DFT results

1T-HfSe2 (P-3m1), -1.5% uniaxial strain along [11-20]
functional: LDA
computed energy gap: 0.23 eV
measured: unstrained HfSe2 (CdI2-type layered hexagonal, P-3m1): band gap = 1.22 eV (single crystal, 300 K, optical absorption)